| compound | symmetry | method | volume [Å³/atom] | observed |
|---|---|---|---|---|
| Sr₂Ag₂ZrS₅ | C2/m, #12 | r2SCAN | 22.6 | - |
| RbLu2ScO5 | P3m1 | r²SCAN+rVV10 | 14.4 | - |
| UTe₂I₂ | C2/m, #12 | r²SCAN+rVV10 | 38.7 | - |
| LiCrVO₃ | C2, #5 | r²SCAN+U | 9.2 | - |
| YMnSi | I4/mmm, #139 | r2SCAN | 19.5 | - |
| K₃BP₂ | C2/c, #15 | HSE06 | 29.3 | volume = 29.20 Å³/atom (diffraction) |
| BiPdO₂Cl | P4mm, #99 | r²SCAN+rVV10 | 19.0 | - |
| simple cubic Ge | - | PBE | 19.9 | Ge (Fd-3m): volume = 22.63 Å³/atom (298 K, diffraction) |
| KCaBiI6 | P312 | vdW-DF-cx | 46.3 | - |
| scheelite-type GdVO₄ | - | r2SCAN | 12.2 | GdVO4 (I41/amd): volume = 13.63 Å³/atom (diffraction) |
| TiCuSn | P63mc | PBE | 17.1 | - |
| CsCl | Amm2 | r²SCAN+rVV10 | 37.1 | CsCl (Pm-3m): volume = 35.04 Å³/atom (diffraction) |
| NaOsMoO₆ | P3, #143 | r²SCAN+U | 13.0 | - |
| Li₂GaAlO₄ | C2/m, #12 | r2SCAN | 8.4 | - |
| Li₂PtH₄ | P4/mmm, #123 | r2SCAN | 9.3 | - |
| (ClOF₃)₂(Cl₂) | P1̄, #2 | r²SCAN+rVV10 | 16.6 | - |
| LiZnAl3P4 | Fmm2 | r²SCANh | 18.8 | - |
| LiPt₆Be | R3̄, #148 | r2SCAN | 14.4 | - |
| Rb₂NaIrO₆ | Fm3̄m, #225 | r2SCAN | 15.0 | - |
| NaLaSe₂ | I4₁/amd, #141 | r2SCAN | 28.5 | - |
| huntite-type LaFe₃(BO₃)₄ | - | PBE | 10.6 | volume = 10.09 Å³/atom (diffraction) |
| Rb₂SnF₆ | P3̄m1, #164 | r²SCAN0 | 16.6 | - |
| Sr₂LuTaO₆ | P2₁/m, #11 | r2SCAN | 13.8 | - |
| Sr4Ru3O12 | R-3 | r2SCAN | 12.5 | - |